{"compound": "monoclinic Al4GaN5", "space_group": "Cm", "system": "neutral aluminum vacancy (site 3 of 4), 50-atom supercell", "method": "DD-RSH-CAM", "remark": "doubtful", "calculated largest E_g near the Fermi energy [eV]": 2.163}
{"compound": "orthorhombic Mo3Nb2Ta", "space_group": "Cmmm", "system": "(010) surface plane, 9.2 Å thick film", "method": "DFT-r2SCAN", "surface energy γ [J m⁻²]": 2.61}
{"compound": "orthorhombic SnZnSc", "space_group": "Pnma", "system": "(010) surface plane, 4.3 Å thick film", "method": "DFT-r2SCAN", "electronic density of states near the Fermi level (within about 0.2 eV) [states/eV per atom]": 0.907}
{"compound": "L12 PtNi3", "space_group": "Pm-3m", "system": "(311) surface, 6.5 Å film", "method": "DFT-r2SCAN", "vacuum work function [eV]": 4.71}
{"compound": "Mg3CdZn4O8", "space_group": "P3m1", "system": "neutral Zn vacancy (site 1 of 4), 48-atom cell", "method": "DFT-HSE06", "calculated largest E_g near the Fermi energy [eV]": 1.423, "highest spin magnetic moment among all atomic sites [μ_B]": 0.431}
{"compound": "Y2Mn3FeGe4", "space_group": "C222", "method": "PBEsol+DMFT", "maximum PM-phase persistent d-shell moment [μ_B]": 2.417, "maximum instantaneous local moment of a d shell [μ_B]": 2.880}
{"compound": "SrInP", "space_group": "P4/nmm", "method": "DFT-PBEsol", "electronic density of states near the Fermi level (within about 0.2 eV) [states/eV per atom]": 0.266, "G_H [GPa]": 24.73, "modulus of elasticity (Hill average) [GPa]": 61.42, "stiffness matrix element C11 [GPa]": 72.39, "stiffness matrix element C12 [GPa]": 39.49, "stiffness matrix element C13 [GPa]": 10.24}
{"compound": "orthorhombic Au3Pd5", "space_group": "Cmmm", "method": "DFT-r2SCAN", "elastic-constant Debye temperature T_D [K]": 225.9}
{"compound": "monoclinic Zr4S7Se", "space_group": "Cm", "system": "atomically thin sheet, 3-layer stack", "method": "HSE06+D3", "energy of cleavage [J m⁻²]": 0.24}
{"compound": "Ag2In2GeO6", "space_group": "C2/m", "system": "neutral In vacancy, 33-atom cell", "method": "AM05", "remark": "doubtful: the moment doesn't fit the electron count, so bands are partly filled on this k-mesh", "total magnetic moment per cell [μ_B]": 0.878, "highest spin magnetic moment among all atomic sites [μ_B]": 0.157}
{"compound": "PdNb2S3Se3", "space_group": "Cm", "method": "r2SCAN+D3(BJ)", "mean atomic volume [Å³/atom]": 20.6}
{"compound": "monoclinic GaSr2SbP", "space_group": "P21/m", "system": "(100) surface plane, 20.9 Å thick film", "method": "DFT-r2SCAN", "electronic density of states near the Fermi level (within about 0.2 eV) [states/eV per atom]": 0.393}
{"compound": "hexagonal InYO3", "space_group": "P63cm", "system": "lead incorporated on the yttrium sublattice (site 2 of 2), 1 in every 6 substituted", "method": "MS2", "total magnetic moment per cell [μ_B]": 0.963, "highest spin magnetic moment among all atomic sites [μ_B]": 0.248}
{"compound": "Pt4Rh4Ru", "system": "(100)-oriented slab, thickness ≈ 8 Å, indices referred to the ordered cell, Co substituted for the outermost Pt", "method": "DFT-PBEsol", "mean nearest-neighbour (NN) spacing [Å]": 2.543, "separation of the outermost nuclei along the surface normal [Å]": 6.501, "substituent–host nearest-neighbor distance in the film [Å]": 2.519}
{"compound": "CuPt-ordered In2PAs", "system": "(11-20) surface plane, 8.5 Å thick film", "method": "WC", "VBM depth below vacuum [eV]": 4.99}
{"compound": "orthorhombic SnGePt2O8", "space_group": "Immm", "method": "AM05", "mean atomic volume [Å³/atom]": 11.0}
{"compound": "rhombohedral CuScO2", "system": "aluminum incorporated on the copper sublattice, 1 in every 7 substituted", "method": "r2SCAN+rVV10", "ΔE_sub [eV]": -0.69}
{"compound": "monoclinic Zn3MgO4", "space_group": "Cc", "system": "neutral zinc self-interstitial, 32-atom supercell", "experiment": "Mg0.25Zn0.75O (alloy, wurtzite, P63mc): band gap = 3.8 eV (film, 300 K, optical absorption)", "method": "DFT-HSE06", "calculated largest E_g near the Fermi energy [eV]": 1.689, "calculated energy of the lowest unoccupied state relative to the highest occupied state [eV]": 1.689}
{"compound": "trigonal Pt2S2SeTe", "space_group": "P3m1", "system": "chlorine incorporated on the tellurium sublattice (site 2 of 2), 1 in every 6 substituted", "method": "r2SCAN+rVV10", "electronic density of states near the Fermi level (within about 0.4 eV) [states/eV per atom]": 0.249}
{"compound": "monoclinic Hg2Cd3Se2Te3", "space_group": "Cm", "system": "neutral tellurium vacancy (next to 4 Cd), 30-atom supercell, referenced to the pure elements", "method": "MS-B86bl", "remark": "doubtful: it includes the strain energy of another functional's geometry", "E_form [eV]": 2.35}
{"compound": "tetragonal NiTiZr2", "space_group": "P4mm", "method": "DFT-HSE06", "electronic density of states near the Fermi level (within about 0.2 eV) [states/eV per atom]": 0.845, "mean Fermi velocity ⟨v_F⟩ [10⁵ m/s]": 3.384}
{"compound": "stannite-type HgCu2SiTe4", "system": "tin incorporated on the mercury sublattice, 1 in every 4 substituted", "method": "PBEsol+D3(BJ)", "remark": "doubtful", "total magnetic moment per cell [μ_B]": 0.002}
{"compound": "tetragonal NiRhP", "space_group": "P4/nmm", "system": "copper incorporated on the nickel sublattice, 1 in every 8 substituted", "method": "DFT-r2SCAN", "remark": "doubtful", "electronic density of states near the Fermi level (within about 0.4 eV) [states/eV per atom]": 0.225}
{"compound": "tetragonal SnWV", "space_group": "I4/mmm", "system": "(101) surface plane, 6.2 Å thick film", "method": "AM05", "electronic density of states near the Fermi level (within about 0.2 eV) [states/eV per atom]": 0.962}
{"compound": "rhombohedral TiCl2", "space_group": "R3m", "system": "atomically thin sheet, 3-layer stack", "method": "r2SCAN+D3(BJ)", "E_vac − E_CBM [eV]": 3.44}
{"compound": "trigonal Nb2Ta3HfN6", "space_group": "P3m1", "method": "r2SCAN+SOC", "electronic density of states near the Fermi level (within about 0.4 eV) [states/eV per atom]": 0.205}
{"compound": "PtTe", "system": "(101)-oriented slab, about 14 Å thick, with oxygen in place of the outermost tellurium", "method": "DFT-HSE06", "calculated E_gap [eV]": 0.74}
{"compound": "tetragonal Rh4La2Ge3Si", "space_group": "P-4m2", "system": "silver incorporated on the rhodium sublattice (site 1 of 3), 1 in every 16 substituted", "method": "DFT-r2SCAN", "electronic density of states near the Fermi level (within about 0.4 eV) [states/eV per atom]": 0.600}
{"compound": "monoclinic In3SbTe6", "space_group": "P21/m", "system": "iodine incorporated on the tellurium sublattice (site 1 of 6), 1 in every 24 substituted", "method": "vdW-DF-cx", "remark": "doubtful: it includes the strain energy of another functional's geometry", "ΔE_sub [eV]": -0.34}
{"compound": "PtTeSe4", "system": "neutral selenium vacancy (next to 2 Pt and 1 Te) in a sheet, 36-atom supercell", "method": "HSEsol", "remark": "doubtful", "calculated largest E_g near the Fermi energy [eV]": 0.583, "calculated energy of the lowest unoccupied state relative to the highest occupied state [eV]": 0.583}
{"compound": "orthorhombic In4Pd2YLa", "space_group": "Amm2", "system": "(010) surface plane, 6.8 Å thick film", "method": "DFT-HSE06", "calculated E_gap [eV]": 0.00}
{"compound": "rhombohedral GaIn3As3Sb", "space_group": "R3m", "system": "iron incorporated on the gallium sublattice, 1 in every 4 substituted", "method": "DFT-r2SCAN", "remark": "doubtful: the moment doesn't fit the electron count, so bands are partly filled on this k-mesh", "total magnetic moment per cell [μ_B]": 4.63, "highest spin magnetic moment among all atomic sites [μ_B]": 3.494}